First-principles data

## VMo4Sn (space group Cmmm)
r2SCAN meta-GGA results
formation energy from the elements: 0.09 eV atom⁻¹

## Sr2Ni3 (space group Immm)
HSE06 hybrid DFT results
remark: doubtful: it includes the strain energy of another functional's geometry
formation energy from the elements: 0.09 eV atom⁻¹

## Li2OsCl6 (space group R-3), sheet, 1 layer
TM results
remark: doubtful: it includes the strain energy of another functional's geometry
formation energy from the elements: -1.12 eV atom⁻¹

## YZnNiGe2 (space group I-4m2)
BEEF-vdW results
remark: doubtful: it includes the strain energy of another functional's geometry
formation energy from the elements: -0.51 eV atom⁻¹

## Sr2Ni2Sn2N (space group C2/m)
r2SCAN meta-GGA results
formation energy from the elements: -0.57 eV atom⁻¹

## FeCo3Pd2 (space group P-3m1)
MACE-MPA-0 (machine-learned potential) results
formation energy from the elements: 0.11 eV atom⁻¹

## SnGe2SiTe4S4 (space group P2)
r2SCAN meta-GGA results
formation energy from the elements: -0.27 eV atom⁻¹

## paratellurite (TeO2)
HSE06 hybrid DFT results
remark: doubtful: it includes the strain energy of another functional's geometry
formation energy from the elements: -0.99 eV atom⁻¹
measured: formation enthalpy = -77.3 kcal/mol (298 K)

## LuPO4 (space group I41/a)
DFT (PBEsol) results
formation energy from the elements: -3.00 eV atom⁻¹
measured: LuPO4 (I41/amd): formation enthalpy = -1956 kJ/mol (powder, 298.15 K, oxide-melt solution calorimetry)

## Ba4Cu3 (space group C2/m)
HSE06 hybrid DFT results
formation energy from the elements: 0.03 eV atom⁻¹

## HgSn3SbP (space group P21/m)
DFT (PBEsol) results
formation energy from the elements: 0.01 eV atom⁻¹

## Bi4SO3Te2 (space group C222)
r2SCAN meta-GGA results
formation energy from the elements: -0.68 eV atom⁻¹